DFT results

Task: estimate the DFT-LDA result for Ge1 Se1 Sn1 Te1 (Pm, monoclinic).
Answer: average volume per atom 26.1 Å³ per atom

Q: What does DFT (PBEsol) give for Ca1 Se1 Te1 Zn1 (P3m1, trigonal)?
A: The average volume per atom is 31.5 Å³ per atom.

Task: estimate the MACE-MPA-0 (machine-learned potential) result for H4 Pb1 Zn1 (P4/mmm, tetragonal) (remark: doubtful: it relaxed to a cell whose proportions differ from the given one's by over 8%).
Answer: average volume per atom 11.1 Å³ per atom

Q: What does DFT-LDA give for C2 Ge2 Si3 Sn1 (P3m1, trigonal)?
A: The average volume per atom is 16.7 Å³ per atom.

Q: What does PET-MAD-S 1.6 (machine-learned potential) give for Br1 Cl1 F2 Pb2 (P4mm, tetragonal) (-3% uniaxial strain along [100])?
A: The average volume per atom is 21.5 Å³ per atom.

When unstrained YTaO4 (P2/c) is measured, the volume is 12.21 Å³/atom (diffraction).
Task: estimate the PET-OMAD-S (machine-learned potential) result for M'-YTaO4 (P2/c) (-2% uniaxial strain along [001]).
Answer: average volume per atom 12.0 Å³ per atom

Task: estimate the DFT (PBEsol) result for In3SbBi2 (Pmm2) (-2% biaxial strain in the (001) plane).
Answer: average volume per atom 28.4 Å³ per atom

Experiment gives unstrained CoSi2 (Fm-3m) a volume of 12.87 Å³/atom (diffraction).
Q: What does PET-OMat-S (machine-learned potential) give for fluorite-type CoSi2 (Fm-3m, cubic) (+1% biaxial strain in the (001) plane)?
A: The average volume per atom is 12.9 Å³ per atom.

Q: What does PET-OMat-S+D3(BJ) (machine-learned potential) give for Ga2 S1 Se1 (P-6m2, hexagonal) (P-6m2 order with 33% unlike pairs)?
A: The average volume per atom is 23.0 Å³ per atom.

Q: What does DFT (PBEsol) give for Nb1 S8 Ta2 W1 (P-1, triclinic)?
A: The average volume per atom is 19.3 Å³ per atom.

Task: estimate the DFT (PBE) result for Al1 Ta1 (Cmmm, orthorhombic).
Answer: average volume per atom 16.8 Å³ per atom

As measured, NiAl (Pm-3m) has a volume of 11.96 Å³/atom (diffraction).
Task: estimate the DFT (PBE) result for β-NiAl.
Answer: average volume per atom 12.1 Å³ per atom

Task: estimate the DFT (PBEsol) result for Br2 Ti1 (Fm-3m, cubic).
Answer: average volume per atom 23.0 Å³ per atom

Q: What does PET-OMat-S (machine-learned potential) give for Al3 Ga5 N8 (Cm, monoclinic)?
A: The average volume per atom is 11.3 Å³ per atom.

Q: What does MACE-MPA-0 (machine-learned potential) give for Ga1 In3 Sb4 (Pmm2, orthorhombic)?
A: The average volume per atom is 34.4 Å³ per atom.

In the lab, Ga2 Li1 Pd1 (Fm-3m) at ambient pressure shows a volume of 13.87 Å³/atom (diffraction).
Task: estimate the DFT-LDA result for Ga2 Li1 Pd1 (Fm-3m, cubic) (at 15 GPa).
Answer: average volume per atom 12.3 Å³ per atom

Q: What does r2SCAN+rVV10 give for Hf3 N4 (I-43d, cubic)?
A: The average volume per atom is 15.2 Å³ per atom.

Task: estimate the MACE-MPA-0 (machine-learned potential) result for TiCrN2 (P4/mmm) (+2.4% biaxial strain in the (110) plane).
Answer: average volume per atom 9.1 Å³ per atom

Q: What does PET-OMat-S (machine-learned potential) give for Mo1 O9 W2 (P-3m1, trigonal) (+2.4% biaxial strain in the (11-20) plane)?
A: The average volume per atom is 14.6 Å³ per atom.

Q: What does vdW-DF-C09 give for Al1 B1 Sb2 (R3m, rhombohedral) (+0.5% biaxial strain in the (0001) plane)?
A: The average volume per atom is 24.2 Å³ per atom.

Q: What does optB88-vdW give for Ni2AuSn (Fm-3m)?
A: The average volume per atom is 15.0 Å³ per atom.

Q: What does MACE-MPA-0+D3(BJ) (machine-learned potential) give for Al2 Hf1 O6 Sn1 (P4/mmm, tetragonal)?
A: The average volume per atom is 10.2 Å³ per atom.

Task: estimate the DFT (PBEsol) result for Bi1 Sn1 (Fm-3m, cubic).
Answer: average volume per atom 30.5 Å³ per atom

Task: estimate the PET-OMat-S (machine-learned potential) result for Mg4 O8 Si1 Sn1 (P3m1, trigonal).
Answer: average volume per atom 11.7 Å³ per atom